First-principles data

| Compound | Space group | System | experiment | Method | Remark | Result |
|---|---|---|---|---|---|---|
| NbTiO₄ | #119 | - | - | DFT (PBEsol) | - | magnetization M 0.09 μ_B/atom |
| GeSi₂O₆ | #5 | -1.2% [001] uniaxial strain | - | rigid-ion Morse (force field) | - | V/N 13.6 A^3/atom |
| AlBP2 | P-3m1 | - | - | DFT-LDA | doubtful: the cell's symmetry or starting geometry may have kept it from a lower structure | density of electronic states g(E) within roughly 0.2 eV on either side of the Fermi level 0.317 states/eV per atom |
| Cr₂OSI₂ | #25 | - | - | rev-vdW-DF2 | - | magnetization M 1.00 μ_B/atom |
| NiCo₁₁Mo₂Ta₂ | #38 | biaxial ε_∥ = -2.25%, (001) plane | - | EAM (force field) | - | V/N 12.1 A^3/atom |
| NbFeSe₄ | - | atomically thin sheet | - | DFT (PBE) | - | workfunction 4.69 eV |
| AlGaInSb₃ | #44 | biaxial ε_∥ = -1%, (100) plane | - | PET-OMat-S (machine-learned potential) | - | E_strained − E_unstrained 1.731 meV/atom; mean in-plane stress σ_∥ (positive = tensile) -0.872 GPa |
| SnZrPb₂O₆ | #25 | -0.75% [100] uniaxial strain | - | SevenNet-0 (machine-learned potential) | - | V/N 14.7 A^3/atom |
| MoFeBa₂Se₆ | #87 | - | - | HSE06 hybrid DFT | doubtful | largest atomic spin magnetic moment 3.394 μB |
| Cu₂Ni₂Co | #139 | - | - | DFT (PBE) | - | ρ_0λ averaged over transport directions 7.330 10⁻¹⁶ Ω m²; basal-plane ρλ 6.449 10⁻¹⁶ Ω m²; c-axis resistivity scaling figure of merit (ρ_0λ) 10.09 10⁻¹⁶ Ω m² |
| CdTe | - | (111) plane strained biaxially by +2%, remaining dimensions unchanged | - | r2SCAN meta-GGA | - | E_strained − E_unstrained 7.171 meV/atom; mean in-plane stress σ_∥ (positive = tensile) 1.734 GPa |
| Sn₂ZrBa₃O₉ | #65 | biaxial ε_∥ = -2.25%, (001) plane | - | PBE0@PBE | - | calculated band gap 4.65 eV |
| ordered Hf₀.₅Zr₀.₅O₂ | #115 | (001) plane strained biaxially by +2.4%, remaining dimensions unchanged | - | BLYP | - | E_strained − E_unstrained 20.92 meV/atom; mean in-plane stress σ_∥ (positive = tensile) 11.56 GPa |
| Zr2Br5Cl3 | P1 | +2.4% biaxial strain in the (010) plane | - | DFT-LDA | - | V/N 29.4 A^3/atom |
| Fe2CoAl | P4/mmm | - | - | LAK | - | density of electronic states g(E) within roughly 0.2 eV on either side of the Fermi level 0.781 states/eV per atom; avg. Fermi velocity v_F 2.945 10⁵ m/s; spin polarization near the Fermi level -64.35 %; largest atomic spin magnetic moment 2.635 μB |
| Cu₂AgAuCe₄ | #47 | - | - | PET-OMat-S (machine-learned potential) | without LO-TO splitting | highest phonon wavenumber at q = 0 (without LO–TO splitting) 171 1/cm |
| ordered Ga₀.₂₅In₀.₇₅N | #215 | - | - | PBE+D3(BJ) | - | V/N 14.8 A^3/atom |
| CdCl2-type CoCl₂ | #166 | +1.6% [11-20] uniaxial strain | - | rVV10 | - | magnetization M 1.00 μ_B/atom |
| B₆P₅N | #8 | sheared by +1.5% between the [100] and [010] axes | - | r²SCAN+rVV10 | - | hole conductivity effective mass (directional harmonic mean) 0.300 m0 |
| zeta phase Zn₁₃Fe | - | biaxial ε_∥ = -0.8%, (001) plane | - | DFT (PBEsol) | - | density of electronic states g(E) within roughly 0.4 eV on either side of the Fermi level 0.285 states/eV per atom; mean in-plane stress σ_∥ (positive = tensile) -1.574 GPa |
| D03 W₃Ta | - | - | - | LAK | - | DOS at E_F 0.376 states/eV per atom; avg. Fermi velocity v_F 7.426 10⁵ m/s |
| MgSiAs₂ | #33 | - | - | MACE-MPA-0 (machine-learned potential) | - | min. optical phonon freq. at Γ (imag. as negative) 60.58 1/cm |
| Al₂Ta₅C₃ | #166 | under 8 GPa | - | DFT (PBE) | - | volume strain ε_V -3.427 % |
| wurtzite Si₀.₅Ge₀.₅ | - | - | - | r2SCAN meta-GGA | - | energy difference ΔE with respect to the Pmma phase 20.92 meV/atom |
| K3TiF7 | P4/mbm | - | - | DFT (PBE) | - | crystal density 2.646 g/cm3; average nearest-neighbor distance 2.212 Å; a-axis lattice constant 8.043 Å; cell parameter along the c axis 5.785 Å; mean distance between the K site and its first-shell neighbors 2.907 Å |
| AlScLa₂O₆ | #123 | - | - | DFT (PBE) | - | crystal density 6.014 g/cm3; average nearest-neighbor distance 2.089 Å; a-axis lattice constant 3.971 Å; cell parameter along the c axis 7.805 Å; avg. NN distance at the Sc site (6 neighbors) 2.015 Å |
| BP | P-6m2 | - | BP (adamantine, F-43m): band gap = 2.0 eV (300 K) | DFT-LDA | - | calculated band gap 0.53 eV |
| antifluorite Li₂Se | - | - | volume = 18.05 Å³/atom (diffraction) | PET-MAD-S 1.6 (machine-learned potential) | - | V/N 17.9 A^3/atom |
| NiAs | #216 | - | - | PBE+SOC | - | density of electronic states g(E) within roughly 0.2 eV on either side of the Fermi level 0.832 states/eV per atom |
| RbF | #225 | - | volume = 22.43 Å³/atom (diffraction) | SCAN | - | V/N 22.1 A^3/atom |
| galena (PbS) | Fm-3m | - | volume = 25.98 Å³/atom (200 K, diffraction) | DFT (PBEsol) | - | V/N 25.6 A^3/atom |
| ordered Sr₀.₅Ca₀.₅TiO₃ | #25 | - | - | r2SCAN meta-GGA | - | calculated band gap 2.44 eV |